DFT results

1. fluorite-type CoSi2 in Fm-3m, at 15 GPa: r²SCAN average DOS within approximately ±0.2 eV of the Fermi level 0.299 states/eV per atom, Fermi-surface average of vF 8.222 10⁵ m/s, isotropically averaged Drude plasma energy 6.838 eV, direction-averaged ρλ 8.956 10⁻¹⁶ Ω m²; vs experiment: CoSi2 (Fm-3m) at ambient pressure: plasma energy = 5.8 eV (optical)
2. Li3Au intermetallic in Fm-3m, cubic: GGA-PBE average DOS within approximately ±0.2 eV of the Fermi level 0.330 states/eV per atom, Fermi-surface average of vF 7.343 10⁵ m/s
3. L12 PtCu3, +1.5% biaxial strain in the (111) plane: LDA average DOS within approximately ±0.2 eV of the Fermi level 0.450 states/eV per atom, Fermi-surface average of vF 5.373 10⁵ m/s
4. CuNiAl3 intermetallic in P3m1, trigonal, on the lattice of PtNiAl3: RPBE average DOS within approximately ±0.2 eV of the Fermi level 0.205 states/eV per atom
5. MgCNi3 in Pm-3m: r²SCAN average DOS within approximately ±0.2 eV of the Fermi level 0.839 states/eV per atom, isotropically averaged Drude plasma energy 3.454 eV, direction-averaged ρλ 11.13 10⁻¹⁶ Ω m²; vs experiment: plasma energy = 2.11 eV (polycrystal, 300 K, Drude-Lorentz fit to infrared conductivity)
6. MgAuSn intermetallic in P6_3mc, hexagonal: GGA-PBE average DOS within approximately ±0.2 eV of the Fermi level 0.351 states/eV per atom
7. hcp Li in P63/mmc, +1.5% uniaxial strain along [0001]: revPBE+D3(BJ) average DOS within approximately ±0.2 eV of the Fermi level 0.461 states/eV per atom, Fermi-surface average of vF 7.733 10⁵ m/s, isotropically averaged Drude plasma energy 6.846 eV, ωp (basal plane) 6.902 eV, unscreened plasma frequency along c 6.734 eV, direction-averaged ρλ 8.833 10⁻¹⁶ Ω m²; vs experiment: unstrained Li (Im-3m): plasma energy = 6.4 eV (by fitting optical data)
8. Mo3Ag intermetallic in P4/mmm, tetragonal: GGA-PBE average DOS within approximately ±0.2 eV of the Fermi level 0.784 states/eV per atom, Fermi-surface average of vF 5.469 10⁵ m/s
9. NbIn in I41/amd: GGA-PBEsol average DOS within approximately ±0.2 eV of the Fermi level 0.608 states/eV per atom, Fermi-surface average of vF 3.230 10⁵ m/s, isotropically averaged Drude plasma energy 3.054 eV, ωp (basal plane) 2.511 eV, unscreened plasma frequency along c 3.920 eV, direction-averaged ρλ 20.05 10⁻¹⁶ Ω m²
10. B2 W0.5Mo0.5: revPBE average DOS within approximately ±0.2 eV of the Fermi level 0.536 states/eV per atom
11. AuAg2Sn in P-6m2: r²SCAN average DOS within approximately ±0.2 eV of the Fermi level 0.275 states/eV per atom, Fermi-surface average of vF 12.09 10⁵ m/s, isotropically averaged Drude plasma energy 8.384 eV, ωp (basal plane) 8.859 eV, unscreened plasma frequency along c 7.343 eV, direction-averaged ρλ 9.620 10⁻¹⁶ Ω m²
12. Al2CGe in P6_3/mmc, hexagonal: LDA (remark: doubtful) average DOS within approximately ±0.2 eV of the Fermi level 0.110 states/eV per atom